DFT (PBE) predicts that Co₃Ni₃Sb₂ (space group P4mm) (remark: doubtful: it includes the strain energy of another functional's geometry) has a formation energy of -0.02 eV/atom.
DFT (r2SCAN) gives a neutral Te-on-Mg antisite defect in PbMgSeTe (space group R3m) (28-atom cell, μi = μi(pure element)) a formation energy of 3.43 eV.
DFT (PBEsol) predicts that a neutral missing As atom (site 3 of 3) in AlBAs₂ (space group I2₁2₁2₁) (32 atoms per supercell) has a net spin moment of the cell of 0.998 μB and a largest spin moment on one atom of 0.135 μB.
DFT (PBE) predicts that a neutral missing As atom (site 3 of 6) in ScBAs₂ (space group Cm) (36 atoms per supercell) has a density of states within about 0.4 eV of the Fermi level of 0.344 states/eV per atom.
DFT (PBE) predicts that a neutral Ru vacancy in Ru3Sb (space group Pm-3m) (32-atom cell, Sb-rich) (remark: doubtful: it includes the strain energy of another functional's geometry) has a formation energy of 0.62 eV.
DFT (LDA) predicts that beta-GaSe (space group P63/mmc) has a volume of 24.1 Å³/atom. In experiments on it, the volume is 24.24 Å³/atom (diffraction).
DFT (PBE) gives the (101) surface of L10 FePt (space group P4/mmm) (17.5 Å film) a calculated band gap of 0.00 eV.
DFT (LDA) predicts that Pb substituting for Al (next to 10 Al and 2 Mo) in MoAl5 (space group C2/c) (1 in 30) (remark: doubtful: it includes the strain energy of another functional's geometry) has a substitution energy of 2.28 eV.
HSE06@PBE predicts that a two-dimensional crystal of HfSnSe₄ (space group C2/m) (1 monolayer) has an electron affinity of 4.89 eV.
MACE-MPA-0 (machine-learned potential) gives a (010)-oriented PtNiGe₂ surface (space group Pmc2₁) (t_film = 11.9 Å) a surface energy of 1.34 J/m2.
DFT (r2SCAN) predicts that a neutral Sr vacancy in SrGa2H2 (space group P-3m1) (40-atom cell) has a mean outward shift of the defect site's first shell of neighbours of 0.066 Å and a largest shift of a host atom of 0.072 Å.
PBE+D3(BJ) predicts that a neutral missing S atom (next to 4 Zn) in ordered Cd₀.₅Zn₀.₅S (space group R3m) (32-atom cell, μi = μi(pure element)) (remark: doubtful: it includes the strain energy of another functional's geometry) has a formation energy of 4.09 eV.
DFT (r2SCAN) predicts that a (100)-oriented ordered Ge₀.₅Si₀.₅O₂ surface (space group Pmn2₁) (t_film = 8.3 Å) has an electron affinity of 5.23 eV.
hybrid DFT (HSE06) predicts that a (11-20)-oriented KO₃Br surface (space group R3m) (t_film = 17.8 Å) (remark: doubtful: the run may have ended in a false, metastable or unconverged electronic or spin state) has an electron affinity of 1.93 eV.
optB88-vdW predicts that a (001)-oriented film of aluminum tantalate (AlTaO₄) (thickness ≈ 10 Å) has an ionization energy of 7.07 eV.
LAK gives a neutral missing Cu atom (site 2 of 3) in PtCu₃Al₆ (space group P3m1) (30 atoms per supercell) a density of states within about 0.4 eV of the Fermi level of 0.231 states/eV per atom.
DFT (LDA) predicts that a (10-10)-oriented Ti₃CN₂ surface (space group P-3m1) (t_film = 5.2 Å) has a work function of 3.79 eV.
AM05 gives a neutral missing O atom (site 2 of 3) in alumina (Al₂O₃) (space group R3m) (35 atoms per supercell) a calculated widest gap near the Fermi level of 2.985 eV and a calculated gap between filled and empty levels of 2.985 eV. Experiment gives undoped Al2O3 (phase not stated) a band gap of 9.0 eV.
DFT (PBE) gives a (110)-oriented L10 NiZn surface (t_film = 5.8 Å) a work function of 4.49 eV.
DFT (r2SCAN) gives a two-dimensional crystal of MgBrI (space group P3m1) (2L) (remark: doubtful) an ionization energy of 6.48 eV.
DFT (r2SCAN) gives the (001) surface of InCl (space group Cmcm) (13.4 Å film) a mean distance to the nearest neighbour of 2.807 Å, a distance between the film's outermost nuclei of 10.83 Å and a shortest distance between two atoms of 2.720 Å.
DFT (PBEsol) gives the (010) surface of GeSi2N4 (space group P21/m) (5.9 Å film) an ionization energy of 6.24 eV.
optB88-vdW gives Bi substituting for Rh in RhPtO4 (space group Cmmm) (1 in 4) a density of states within about 0.4 eV of the Fermi level of 0.550 states/eV per atom.
hybrid DFT (HSE06) predicts that VCrP₂Se₈ (space group C2) has a largest spin moment on one atom of 3.203 μB.
DFT (r2SCAN) gives calcium sulfite (CaSO₃) (space group Pnma) (remark: doubtful: it includes the strain energy of another functional's geometry) a formation energy of -2.32 eV/atom. In the lab, CaSO3 (phase not stated) shows a formation enthalpy of -1156 kJ/mol (298 K).
DFT (PBE) gives a (11-20)-oriented In₂AlAs₃ surface (space group P3m1) (t_film = 6.4 Å) a surface energy of 0.53 J/m2.
DFT (r2SCAN) predicts that a (11-20)-oriented LaCo₂Ge surface (space group R-3m) (t_film = 8.1 Å) has a work function of 3.38 eV.
DFT (r2SCAN) gives Th₂SiGeO₈ (space group I-4m2) a mean electron effective mass of 0.74 m_e.
DFT (r2SCAN) predicts that a (11-20)-oriented ordered AlP₀.₇₅Sb₀.₂₅ surface (space group R3m) (t_film = 4.0 Å) has a calculated smallest direct gap of 2.264 eV.
rVV10 predicts that ThTe₂I₂ (space group C2/m) has a volume of 40.3 Å³/atom. In experiments on ThTe2I2 (C2/m), the volume is 39.44 Å³/atom (diffraction).
DFT (PBEsol) predicts that a two-dimensional crystal of NbMoS₄ has a work function of 6.05 eV.
revPBE predicts that a (010)-oriented film of TiSnO₄ (t_film ≈ 10 Å, surface ∥ parent {110}_tet) has an ionization energy of 6.98 eV.